First-principles data

crystal  symmetry  system  functional  remark  result  measured
monoclinic wolframite scandium orthoniobate  -  -  DD-r2SCANH with spin-orbit coupling  -  theoretical band gap 5.8 eV  band gap = 4.8 eV (monoclinic wolframite-type, powder, UV-vis diffuse reflectance)
Al1 Fe4 Ga1 Ta2  P4/mmm, #123  -  DFT-r2SCAN  -  volume per atom 13 Å3/atom  -
Hg2 O3 V1  C2/m, #12  -  DFT-r2SCAN  -  formation energy -1.6 eV atom⁻¹  -
Cs2 In1 Na1 Sb2  Ibam, #72  -  DFT-HSE06  -  theoretical band gap 1.3 eV  -
Ga2 In1 N3  Imm2, #44  temperature: 300  Boltzmann equation in r2SCAN+rVV10  -  mean phonon thermal conductivity κph at 300 K calculated using r2SCAN with van der Waals corrections 84.5 W/(m·K); minimum over directions of the lattice thermal conductivity κl at 300 K from r2SCAN Boltzmann transport 72.99 W/(m·K); κL,max/κL,min at 300 K (r2SCAN, BTE) 1.42; mean relative spectral width of the phonon modes at 300 K from Boltzmann transport theory at the r²SCAN level 0.23 %; relative coherence contribution to the lattice thermal conductivity at 300 K (BTE, r2SCAN) 0.10 %  -
elemental gallium (Ga)  C2/c, #15  -  DFT-r2SCAN  relaxed again into space group Cmcm  line resistivity at 8 nm linewidth and 300 K (square cross-section, r2SCAN with any spin-orbit coupling correction) 15.0 uOhm cm; electron Drude lifetime τD at T = 300 K from r2SCAN, with spin–orbit correction if any 4.4 fs; Ziman resistivity ρe-ph at T = 77 K (r²SCAN plus SOC correction, if any) 2.09 uOhm cm; r2SCAN plasma energy including any spin-orbit correction 10.67 eV; (1/ρ)(dρ/dT) of the phonon-limited resistivity at 300 K in r2SCAN with any SOC correction 0.343 % per K; resistivity anisotropy ρ_max/ρ_min 1.54  -
Cu4AlSi  P3m1  -  DFT-r2SCAN  -  total magnetic moment per atom 0.0 Bohr magnetons per atom  -
Ir1 Zr2  I4/mcm, #140  -  DFT-r2SCAN  -  ωp,mid/ωp,max (principal values) 1; solar absorptance of a flat surface 41 %; luminous transmittance in daylight (10 nm film) 20 %; negative of the ratio of the real to the imaginary part of the permittivity at 633 nm 0.00; reflectivity at 633 nm 55 %; polarization contrast in reflectance at 633 nm 3 points  -
C3 Nb2 Ti1  C2/m, #12  (10-1)-oriented surface  DFT-r2SCAN  -  γ_surf 1.6 J m⁻²  -
Ba2 O6 Pb1 Sb1  C2/m, #12  (011)-oriented surface  DFT-r2SCAN  -  electron work function 3.6 eV  -
V6SiAs  F4132  -  r2SCAN+rVV10  -  formation energy -0.5 eV atom⁻¹  -
3R delafossite YCuO2  -  temperature: 300  DFT-r2SCAN  -  four-phonon contribution to the total scattering rate of heat-carrying phonons at 300 K (BTE, r2SCAN) 16.8 %; Λ50 at 300 K (phonon BTE, r2SCAN) 128.9 nm  -